InBiTa₂O₈ (P-1, no. 2), +1.6% biaxial strain in the (001) plane, other dimensions held / RS-DDH+SOC / calculated minimum direct band gap 4.610 eV
ordered Cd₀.₄Hg₀.₄Zn₀.₂Se (Cm, no. 8), -0.75% biaxial strain in the (001) plane / HSE06 / calculated minimum direct band gap 0.830 eV / strain energy 0.637 meV/atom / average in-plane stress (σ_xx + σ_yy)/2 (tensile > 0) -0.489 GPa
GeSi₂ (P3m1, no. 156) / HSE06 / calculated minimum direct band gap 1.641 eV
Na₂S₃ (Fdd2, no. 43) / rev-vdW-DF2 / calculated minimum direct band gap 1.723 eV
ScInSSe (R3m, no. 160) / HSE06 / calculated minimum direct band gap 1.999 eV
Ba₃Sc₂Cu₂O₅S₂ (I4/mmm, no. 139), -0.75% uniaxial strain along [001] / evGW@r²SCAN / calculated minimum direct band gap 3.185 eV; vs lab value: unstrained Ba3Sc2Cu2O5S2 (I4/mmm): band gap 3.24 eV (powder, diffuse reflectance)
tetragonal PbTiO₃ (P4mm, no. 99), +3% biaxial strain in the (100) plane, other dimensions held / HSE06 / calculated minimum direct band gap 3.973 eV
Ba₃ZrTi₂O₉ (P-3m1, no. 164) / HSE06 / calculated minimum direct band gap 3.792 eV